Benchmark for K3SbSe3 (P213)

Volume: calculated: r2SCAN+rVV10 32.7 Å³/atom | measured: 33.51 Å³/atom (diffraction)